Simulation summary

We ran GGA-PBE on AuCu3-type YSn3 in Pm-3m and found that its Fermi-surface average of vF is 6.927 10⁵ m/s.
We ran r²SCAN+SOC on the Mo-Ag compound Mo3Ag in No. 123 (remark: doubtful: it includes the strain energy of another functional's geometry) and found that its enthalpy of formation is 0.43 eV per atom.
When Pb3CdS4 (lead cadmium sulfide) in No. 166 is calculated with GGA-PBE, the hole effective mass (harmonic mean over directions) is 0.304 m₀.
We ran GGA-PBEsol on Ti3Al in P63/mmc (at 4.5 GPa) and found that its volume strain εV is -3.389 %.
When lutetium (Lu) in No. 194 (+2% strain applied along the [0001] axis) is calculated with PET-OMAD-S (machine-learned potential), the cell volume per atom is 27.4 A^3/atom. As measured, unstrained Lu (P63/mmc) has a volume of 29.69 Å³/atom (diffraction).
We ran GGA-PBEsol on the Ti-Nb-Al compound TiNb2Al in No. 123 and found that its cell volume per atom is 16.6 A^3/atom.
We ran r²SCAN on α-tin in No. 227 (-0.5% (001) biaxial strain) (remark: without LO-TO splitting) and found that its maximum zone-center phonon frequency (no LO-TO splitting) is 190 1/cm. As measured, Sn (diamond cubic (alpha-Sn), Fd-3m) has a highest zone-centre phonon of 198 cm⁻¹ (film, 300 K, Raman spectroscopy).
When AlWCO in No. 156 is calculated with r²SCAN, the electronic density of states near the Fermi level (within about 0.2 eV) is 0.416 states/eV per atom, the Fermi-surface average of vF is 3.227 10⁵ m/s, the ħω_p (directional average) is 3.397 eV, the free-carrier plasma energy in the ab plane is 3.713 eV, the unscreened plasma frequency along c is 2.655 eV and the orientationally averaged ρλ figure of merit is 15.25 10⁻¹⁶ Ω m².
When diamond (carbon) (+1.6% strain applied along the [001] axis) is calculated with MEAM (force field), the strain energy per atom is 1.787 meV per atom and the uniaxial tensile stress (negative in compression) is 6.423 GPa.
We ran GGA-PBEsol on wurtzite ZnSe in P63mc (at 1 GPa) and found that its hole effective mass (harmonic mean over directions) is 0.263 m₀. As measured, ZnSe (F-43m) at ambient pressure has a hole mass of 0.6 m_e (density-of-states).
We ran GGA-PBEsol on Lu2InN3 (lutetium indium nitride) in No. 164 and found that its cell volume per atom is 12.9 A^3/atom.
When zinc-blende AlP in F-43m (-2% biaxial strain in the (001) plane) is calculated with MACE-MPA-0 (machine-learned potential), the strain energy per atom is 6.210 meV per atom and the mean biaxial stress (tension positive) is -2.460 GPa.
When CuAu-ordered In0.5Ga0.5P is calculated with GGA-PBEsol, the D_calc is 4.522 g/cc, the average distance from each atom to its closest neighbor is 2.417 Å, the average distance from In to its 4 nearest neighbors is 2.521 Å and the average distance from Ga to its 4 nearest neighbors is 2.381 Å.
We ran GGA-PBEsol on ReSTe in No. 216 and found that its Hill shear modulus is 46.38 GPa, its VRH-averaged elastic modulus E is 116.9 GPa, its single-crystal elastic constant C11 is 134.5 GPa, its single-crystal elastic constant C12 is 54.53 GPa, its single-crystal elastic constant C44 is 51.20 GPa and its ν_VRH is 0.260.
We ran r²SCAN on AlVC2 (aluminum vanadium carbide) in No. 166 and found that its enthalpy of formation is -0.13 eV per atom.
When wurtzite cadmium sulphide (at a pressure of 3 GPa) is calculated with PBE+D3, the calculated band-gap energy is 1.32 eV. Measurements on CdS (P63mc) at ambient pressure find a band gap of 2.53 eV (298 K).
When ordered Mg0.75Cd0.25O in No. 221 is calculated with PET-OMAD-S (machine-learned potential), the transverse acoustic velocity vT in polycrystalline form is 4.265 km s⁻¹ and the Debye temperature (elastic) is 641.9 K.
We ran PBE+D3(BJ) on 3C-SiC in F-43m (+0.5% biaxial strain in the (001) plane) and found that its hole effective mass (harmonic mean over directions) is 0.501 m₀, its strain energy per atom is 0.706 meV per atom and its mean biaxial stress (tension positive) is 2.189 GPa. As measured, unstrained SiC (3C, F-43m) has a hole mass of 0.45 m_e.
When TiVSi2 in P4/mmm is calculated with DFT-LDA, the enthalpy of formation is -0.25 eV per atom.
When double perovskite Ba2CdWO6 is calculated with PBE0@PBE, the calculated min. direct gap is 5.797 eV.
When HfTiGe (hafnium titanium germanide) in No. 160 is calculated with GGA-PBEsol, the electronic density of states near the Fermi level (within about 0.2 eV) is 0.501 states/eV per atom and the Fermi-surface average of vF is 2.332 10⁵ m/s.
When TlYS2 (thallium yttrium sulfide) in No. 166 is calculated with WC, the lowest ω_opt(Γ) (< 0 if imaginary) is 57.78 1/cm.
We ran HSE06@PBE on cadmium germanium nitride (CdGeN2) in No. 166 and found that its calculated band-gap energy is 1.24 eV.
When KZnSb in P-6m2 is calculated with PBE0, the calculated min. direct gap is 2.148 eV.